DFT results

Q: What does CHGNet 0.3.0 (machine-learned potential) give for Si2C3 [I-4m2] (+2.4% uniaxial deformation along [001], cell otherwise fixed)?
A: The strain energy per atom is 4.890 meV atom⁻¹ and the σ (uniaxial, tension positive) is 7.274 GPa.

Q: What does r²SCAN give for MnCd2B2O6 [P-1]?
A: The largest local spin magnetic moment μ_spin is 4.570 μ_B.

Q: What does MS2 give for TiGe3O8 [Immm] (on the lattice of SiGe3O8) (remark: doubtful)?
A: The electron effective mass m* is 1.33 m_e.

Task: estimate the GGA-PBEsol result for RbLuSe2 [R-3m] (-1.5% uniaxial strain along [0001]) (remark: without LO-TO splitting).
Answer: highest optical phonon frequency at Γ 168 cm⁻¹

Q: What does MACE-MPA-0 (machine-learned potential) give for Sc2TeO6 (scandium tellurate) [R-3]?
A: The lowest ω_opt(Γ) (< 0 if imaginary) is 163.5 cm⁻¹.

Task: estimate the GGA-PBEsol result for Ga5InN6 [Cm].
Answer: average nearest-neighbor distance at the 4-coordinate In site 2.115 Å

Q: What does GGA-PBEsol give for PdPt3Si4 [Pm] (+1.5% strain applied along the [100] axis)?
A: The density of states within about 0.2 eV of the Fermi energy is 0.242 states/eV per atom, the strain energy per atom is 1.724 meV atom⁻¹ and the σ (uniaxial, tension positive) is 2.534 GPa.

Task: estimate the MACE-MPA-0 (machine-learned potential) result for Ta2LiNaS6 [Cmmm].
Answer: V/N 21 Å³/atom

Task: estimate the SevenNet-0 (machine-learned potential) result for stannite-type copper zinc tin selenide (ε_biax = -0.8% in the (001) plane).
Answer: V/N 24 Å³/atom
Experiment gives unstrained Cu2ZnSnSe4 (I-42m) a volume of 22.93 Å³/atom (diffraction).

Task: estimate the MACE-MPA-0 (machine-learned potential) result for ZnPtTi2 [P4/mmm].
Answer: elastic tensor component C11 134.7 GPa, elastic tensor component C12 141.9 GPa, elastic tensor component C13 112.7 GPa, elastic tensor component C33 176.6 GPa and elastic tensor component C44 70.27 GPa

Task: estimate the MACE-MPA-0 (machine-learned potential) result for SnGe2SeTe2 [Imm2].
Answer: E_f -0.2 eV per atom

Task: estimate the r²SCAN result for PbSrTi2O6 [Fm-3m] (+1% uniaxial strain along [001]).
Answer: V/N 12 Å³/atom

Q: What does DFT-LDA give for NbTaN2 [Pmm2]?
A: The lowest ω_opt(Γ) (< 0 if imaginary) is 212.7 cm⁻¹.

Q: What does SevenNet-0 (machine-learned potential) give for Al4P2AsSb [P-42m] (remark: without LO-TO splitting)?
A: The highest optical phonon frequency at Γ is 374 cm⁻¹.

Q: What does AM05 give for CuAg [P3m1] (ε_biax = -1.5% in the (11-20) plane)?
A: The calculated E_gap is 0.0 eV.

Task: estimate the HSE result for K3ErI6 [Fm-3m].
Answer: largest local spin magnetic moment μ_spin 2.929 μ_B